Calculated properties

Crystal	Method	V/N [Å^3/atom]	experiment
orthorhombic PbCl2	vdW-DF-C09	25.3	volume = 25.91 Å³/atom (diffraction)